[r2SCAN+U] Ba2CrO4 (Pnma): net magnetization = 0.00 μB per atom
[PBE] LaIr2BeSi (P4/nmm): D_calc = 11.01 g/cc, E_compound − E_competing phases = 16 meV/atom, cohesive energy per atom = 6.26 eV atom⁻¹, total density of states (TDOS) at EF = 0.40 per eV per atom
[r2SCAN+rVV10] ZnTe (P-3m1): D_calc = 5.67 g/cc, cohesive energy per atom = 2.52 eV atom⁻¹ [measured: ZnTe (F-43m): density = 5.7 g/cm³ (300 K), cohesive energy = 2.25 eV per atom (298 K)]
[r2SCAN+rVV10] TiTaS4 (P312): average volume per atom = 19.4 Å³ per atom
[r2SCAN+U] NiMnTc2O6 (R3): E_form = -1.70 eV atom⁻¹
[r2SCAN] Li7Pb2 (P-3m1): average volume per atom = 18.5 Å³ per atom [measured: volume = 18.66 Å³/atom (diffraction)]
[HSEsol] Na2CuAs (Cmcm): average volume per atom = 20.6 Å³ per atom
[r2SCAN] KRuO3 (P6_3/mmc): max. AM spin splitting = 0.08 eV, energy of the lowest non-altermagnetic order relative to the lowest altermagnetic order = 47.4 meV per magnetic atom
[r2SCAN] Ba2Mn3CoAs4 (C2/c): average volume per atom = 22.8 Å³ per atom
[r2SCAN] BaMgZnBi2 (P2/m): calculated electronic band gap = 0.23 eV
[r2SCAN] Nb3B (Pm-3n): bulk modulus B = 191 GPa
[r2SCAN+U] Li4Fe3AlO8 (R-3m): D_calc = 4.10 g/cc, E_compound − E_competing phases = 34 meV/atom
[r2SCAN with spin-orbit coupling] Ti3PdPt2Sn3 (P3m1): electronic band gap Eg at the r²SCAN+SOC level = 0.78 eV
[r2SCAN] UCu2Ge2 (I4/mmm): D_calc = 9.91 g/cc, E_compound − E_competing phases = -76 meV/atom, cohesive energy per atom = 4.55 eV atom⁻¹, total density of states (TDOS) at EF = 0.37 per eV per atom
[PBE] K3AuGe4 (Pmmn): net magnetization = 0.00 μB per atom
[HSE06] Sr2LuTaO6 (R-3): calculated electronic band gap = 5.48 eV
[RPBE] PbBe(OH)4 (P2_1), compare: mixture: RPBE equilibrium volume = 12.93 Å³ per atom, energy of formation E_f at the RPBE level = -1.255 eV atom⁻¹
[r2SCAN] ScBeCF (P-3m1): E_form = -1.80 eV atom⁻¹
[HSE06] Sr2SiS4 (Ama2): calculated electronic band gap = 4.44 eV [measured: Sr2SiS4 (monoclinic P21/m): band gap = 4.35 eV (powder, diffuse reflectance)]
[HSE06] Au12S5Br2 (I-42m): calculated min. direct gap = 1.89 eV
[PBE] NaFe2F6 (C2/m): maximum on-site magnetic moment = 3.65 Bohr magnetons, net magnetization = 0.00 T, E(lowest non-FM order) − E(FM) = -12 meV per magnetic atom
[r2SCAN+U] ZnFe4F14 (C2): maximum on-site magnetic moment = 4.08 Bohr magnetons, net magnetization = 0.00 T, E(lowest non-FM order) − E(FM) = -116.8 meV per magnetic atom
[r2SCAN] hexagonal CoNiP (P-62m): G = 98 GPa, Young's modulus E = 258 GPa
[r2SCAN+rVV10] B1 RbCl: G = 9 GPa, Young's modulus E = 23 GPa [measured: shear modulus = 7.5 GPa (cubic, polycrystal, 293 K), Young's modulus = 19.73 GPa (NaCl structure, polycrystal, 298 K, Voigt-Reuss-Hill average of single-crystal constants, from single-crystal elastic constants)]
[r2SCAN+U] K3V7O16 (Cm): average volume per atom = 18.7 Å³ per atom
[r2SCAN+rVV10] V2MoO8 (P1): calculated electronic band gap = 2.79 eV
[PBEsol] La2Pt2GeSi5 (P4mm): average volume per atom = 18.3 Å³ per atom
[r2SCAN] LaPtIn4 (P4/mmm): average volume per atom = 24.0 Å³ per atom
[a study of an altermagnet's splitting in HSE06 (with r2SCAN's k-mesh correction)] CaFeGeO5 (C2/c) (remark: from a coarse k-mesh): average altermagnetic spin splitting (HSE06) = 0.069 eV
[PBE] CaCu2GeSe4 (I-42m): D_calc = 4.65 g/cc, cohesive energy per atom = 3.52 eV atom⁻¹
[PBE] ErAgGe (P-62m): E_form = -0.65 eV atom⁻¹
[r2SCAN+D4] C3H3S2I (Cmcm): average volume per atom = 18.5 Å³ per atom